DFT results

crystal & symmetry & case & theory & phonon-limited resistivity at 300 K [μΩ cm] & experiment \\
\hline
tetragonal BaPt$_{2}$Zn$_{4}$ & I4/mmm, tetragonal & - & r2SCAN & 29.5 & - \\
tetragonal YPt$_{2}$Li & I4/mmm, tetragonal & on the lattice of YPt2Cu & r2SCAN & 19.1 & - \\
tetragonal SrAuZnSi$_{2}$ & I-4m2, tetragonal & - & r2SCAN & 17.2 & - \\
bcc W & - & - & PBEsol & 5.1 & resistivity = 5.6 μΩ cm (bcc) \\
BaAg2Al & R-3m & - & PBEsol & 20.0 & - \\
rhombohedral La$_{2}$RhSe & R-3m, rhombohedral & - & PBEsol & 30.2 & - \\
orthorhombic Ta$_{2}$CSi & Pmn2$_{1}$, orthorhombic & - & r2SCAN & 37.2 & - \\
hexagonal MoVN$_{2}$ & P-6, hexagonal & - & PBEsol & 12.1 & - \\
tetragonal Pd$_{3}$AuZn$_{4}$ & P4/mmm, tetragonal & - & r2SCAN & 8.3 & - \\
tetragonal CaNi$_{2}$As$_{2}$ & I4/mmm, tetragonal & - & PBEsol & 22.4 & - \\
HfNi2Si2 & I4/mmm & +2% uniaxial strain along [001], other dimensions held & PBEsol & 12.8 & - \\
Y3NiAl3Ge2 & P-62m & - & PBEsol & 41.1 & - \\
trigonal Cu$_{2}$Zn$_{3}$ & P-3m1, trigonal & - & r2SCAN & 9.6 & Cu0.4Zn0.6 (alloy, γ, I-43m): resistivity = 12 μΩ cm (298 K, approximate, read from composition curve) \\
IrCu3 & Pmmm & - & r2SCAN & 10.1 & - \\
rhombohedral BaSrPdSi & R3m, rhombohedral & - & PBEsol & 64.2 & - \\
tetragonal TaRhPt$_{2}$ & P4/mmm, tetragonal & - & r2SCAN & 12.4 & - \\
W3Ti & Pmm2 & on the lattice of W3Mo & r2SCAN & 62.0 & - \\
fluorite-type NiSi$_{2}$ & - & - & PBEsol & 10.9 & resistivity = 50 μΩ cm (295 K) \\
hexagonal Zr$_{4}$AlAsN$_{2}$ & P-6m2, hexagonal & - & PBEsol & 39.7 & - \\
orthorhombic Ca$_{2}$AuNi$_{2}$ & Immm, orthorhombic & on the lattice of Ca2RhNi2 & r2SCAN & 17.0 & - \\
tetragonal Mg$_{5}$InAl & P4/mmm, tetragonal & - & PBEsol & 9.4 & - \\
HfNbRh6 & P4/mmm & - & r2SCAN & 9.4 & - \\
La2Al2S & R-3m & - & PBEsol & 34.9 & - \\
TaAu5 & P-62m & - & r2SCAN & 15.8 & - \\